α-CO: theory against experiment

Highest zone-center phonon (calculated without LO-TO splitting): calculated: HSE06+D3 2235 cm⁻¹; PET-OMat-S+D3(BJ) (machine-learned potential) 2132 cm⁻¹; LDA 2212 cm⁻¹; vdW-DF3-opt2 2116 cm⁻¹; r2SCAN+D3(BJ) 2192 cm⁻¹ | lab: 2139 cm⁻¹ (Raman scattering)
Lattice constant a: calculated: rev-vdW-DF2 5.523 Å; HSE06+D3 5.607 Å | lab: 5.64 Å (cubic); 5.63 Å (cubic, molecular centres on fcc lattice, below 62 K); 5.641 Å (cubic)
C12: calculated: rev-vdW-DF2 3.89 GPa; PBEsol+D3 7.05 GPa; r2SCAN+D3(BJ) 3.67 GPa; r2SCAN+rVV10 4.33 GPa; optPBE-vdW 4.73 GPa; PET-MAD-S 1.6+D3(BJ) (machine-learned potential) 2.58 GPa; HSE06+D3 3.21 GPa; BEEF-vdW 4.91 GPa; LDA 11.62 GPa | lab: 1.44 GPa (α, 61 K, ultrasonic)
C11: calculated: rev-vdW-DF2 2.56 GPa; r2SCAN+rVV10 5.83 GPa; PBEsol+D3 -4.03 GPa; BEEF-vdW 5.68 GPa; HSE06+D3 3.49 GPa; LDA -0.06 GPa; optPBE-vdW 4.94 GPa; PET-MAD-S 1.6+D3(BJ) (machine-learned potential) 4.71 GPa; r2SCAN+D3(BJ) 4.61 GPa | lab: 2.41 GPa (α, 61 K, ultrasonic)
Density: calculated: rev-vdW-DF2 1.104 g/cm³; HSE06+D3 1.055 g/cm³ | lab: 1.028 g/cm³ (α, 21 K)